Computed values

monoclinic MoS2Se6W3 (No. 6), +3% uniaxial strain along [010] | HSE06@PBE | calculated band gap: 1.21 eV
alpha-Ga2O3 (No. 167) | PBE | calculated band gap: 2.77 eV; vs measured: band gap = 5.1 eV (α, corundum)
rhombohedral Co3NiSi8 (No. 166), -3% uniaxial strain along [1-100] | SCAN | calculated band gap: 0.00 eV
rhombohedral Bi2InO6Sc (No. 146) | r²SCAN0 | calculated band gap: 5.13 eV
Ag3SBr (R3) | rSCAN | calculated band gap: 0.95 eV; vs measured: Ag3SBr (cubic anti-perovskite, Pm-3m): band gap = 0.97 eV (film, photothermal deflection spectroscopy)
tetragonal Br2ClIIn2Tl2 (No. 99), -2.4% uniaxial strain along [110] | HSE06@PBE | calculated band gap: 2.01 eV
trigonal As2CdO6 (No. 162), +3% biaxial strain in the (0001) plane, other dimensions held | HSE06+D3(BJ) | calculated band gap: 3.29 eV
HCoSe2 (Cmcm), at 5 GPa | r2SCAN | calculated band gap: 0.00 eV